formula & space group & system & method & remark & result & measured \\
\hline
Cd2 Hg1 S1 Te2 & C2 & - & DFT-PBEsol & - & ⟨d⟩ from the Hg site to its 4 NNs 2.918 angstrom & - \\
ordered In₀.₂Ga₀.₆Al₀.₂P & R3m & - & rev-vdW-DF2 & doubtful: it includes the strain energy of another functional's geometry & heat of formation -0.39 eV atom⁻¹ & - \\
LiInZrSe3 & P21/m & - & DFT-HSE06 & - & calculated lowest direct band-gap energy E_dir 0.953 eV; hole effective mass mh* harmonically averaged over directions 0.439 m_0 & - \\
Ni2SiO4 & Fd-3m & +0.8% biaxial strain in the (110) plane & optB88-vdW & - & largest on-site spin moment 1.561 Bohr magnetons & unstrained Ni2SiO4 (Pnma): ordered moment 2.03 μB (for Ni, 2 K, neutron powder diffraction) \\
TeP2O6F2 & P-3 & +1% biaxial strain in the (0001) plane, other dimensions held & mTASK & - & calculated VBM–CBM gap 5.12 eV & - \\
O5 S1 W2 & P4mm & (110) biaxial strain, ε∥ = +1.5%, ε⊥ = 0 & PBE0 & - & calculated lowest direct band-gap energy E_dir 2.583 eV & - \\
ordered CaTiSn₀.₅Si₀.₅O₅ & C2 & - & DFT-PBEsol & - & V/N 12.3 Å³ per atom & - \\
B6 Ni5 Pt1 & Cm & - & DFT-HSE06 & - & calculated VBM–CBM gap 0.00 eV & - \\
Mn1 Ta3 & Cmmm & cell parameters taken from W₃Mn & AM05 & - & electronic DOS in a window of about ±0.2 eV centered on the Fermi energy 0.845 states/eV per atom; average Fermi velocity 4.408 10⁵ m/s & - \\
Ba1 Bi2 O2 Se3 Sr1 & Cm & - & SevenNet-l3i5 (machine-learned potential) & - & heat of formation -1.51 eV atom⁻¹ & - \\
Cr1 N4 Ti3 & Pm-3m & - & PBEsol+SOC & - & magnetization M 0.30 μ_B/atom & - \\
C4 Mo1 V1 W2 & R3m & - & DFT-r2SCAN & - & heat of formation 0.00 eV atom⁻¹ & - \\